DFT results

CrNbO₄ (C2/m), temperature: 300
functional: HSE06 hybrid DFT
proportion of heat-carrying phonon scattering due to 4-phonon interactions at room temperature (Peierls-Boltzmann equation, HSE06 hybrid functional): 10.3 %
Λ50 at room temperature (phonon BTE, HSE06): 57.2 nm

GeSbSe (C2/m)
functional: rev-vdW-DF2
cell volume per atom: 28.3 Å^3/atom

Ta2NbC3 (Immm)
functional: r2SCAN meta-GGA
formation enthalpy: -0.67 eV/atom

BiPd₂O₄ (P1̄)
functional: r2SCAN meta-GGA
cell volume per atom: 12.9 Å^3/atom

Si7C (P-43m)
functional: HSE06 hybrid DFT
cell volume per atom: 17.2 Å^3/atom

ScIn (P4/mmm), (101) surface
functional: r2SCAN meta-GGA
vacuum work function: 4.05 eV

CaAl₂Ge₂ (P3̄m1)
functional: r2SCAN meta-GGA
cell volume per atom: 21.5 Å^3/atom
observed: volume = 21.68 Å³/atom (293 K, diffraction)

CaZn₂F₆ (C2/m)
functional: r2SCAN meta-GGA
bulk modulus B0: 68 GPa

Ba₂Pd₂Sn (Fdd2), (111) slab
functional: r2SCAN meta-GGA
E_surf: 0.65 J/m²

Ga3AlSb4 (P-43m)
functional: HSE06 hybrid DFT
magnetic moment per atom: 0.00 μB per atom

Sc6Se5 (R3m)
functional: r2SCAN meta-GGA
shear modulus: 44 GPa
E: 112 GPa

Hf₃SnO₈ (P1̄)
functional: HSE06 hybrid DFT
formation enthalpy: -3.11 eV/atom

Sc₃Al (P6₃/mmc), (101̄3) slab
functional: r2SCAN meta-GGA
vacuum work function: 3.48 eV

CaNi₄O₆ (Cmcm)
functional: r2SCAN meta-GGA
magnetic moment per atom: 0.00 μB per atom

Sr₃PuO₆ (R3̄)
functional: r2SCAN meta-GGA
remark: the magnetic order is undecided
highest magnetic moment on any atom: 2.08 μ_B
μ0M: 0.13 T
energy of the lowest non-ferromagnetic order relative to the ferromagnetic state: 0.0 meV per magnetic atom

Nd₂Ni₂In (P4/mbm)
functional: r²SCAN+rVV10, for the best-conducting or the mean polarisation
remark: above a zero of ε1 at 1.23 eV that is too damped to count
lowest plasmon energy (best-conducting or mean polarization): 13.03 eV

Sm₃Au₃Bi₄ (I4̄3d), (310) slab
functional: r2SCAN meta-GGA
remark: may be polar
E_surf: 0.84 J/m²

Ca₃In₂As₄ (Pnnm), (100) slab
functional: r²SCAN+rVV10
E_surf: 0.71 J/m²

Sc₃CrC₃ (Cmcm), (010) slab, non-spin-polarized
functional: DFT (PBEsol)
E_surf: 1.42 J/m²

Ti₁₀Sn₃Sb₃ (P6̄2m), (101̄2) slab
functional: DFT (PBEsol)
E_surf: 1.40 J/m²

HfGeTe4 (Cmc21)
functional: HSE06+D3
magnetic moment per atom: 0.00 μB per atom

chalcopyrite CuGaTe₂
functional: AMSET without the carriers' screening of phonons (r²SCAN's bands fitted to HSE06's, with spin-orbit coupling)
polar optical phonon (POP) fraction of intrinsic hole scattering at 600 K: 89 %
best-to-worst-axis S²σ ratio at 600 K from AMSET, at the hole concentration that maximises the best-axis S²σ: 1.1
maximum p-type power factor along the best axis at 600 K from AMSET: 30.2 μW/(cm K²)
σ (p = 10¹⁹ cm⁻³, 600 K, AMSET): 129 S/cm
hole drift mobility μ computed using AMSET at a carrier density of 10¹⁹ cm⁻³ and 600 K: 80 cm²/(V s)

Ti₄Pd₁₅Au (P4/mmm)
functional: r2SCAN meta-GGA
ρ: 11.03 g cm⁻³
energy relative to the most stable decomposition products: -4 meV atom⁻¹
cohesion energy: 4.75 eV/atom
DOS at EF: 0.28 per eV per atom

Rb4BeP2 (R-3m)
functional: r²SCAN+rVV10
ρ: 2.76 g cm⁻³
energy relative to the most stable decomposition products: -65 meV atom⁻¹
cohesion energy: 2.53 eV/atom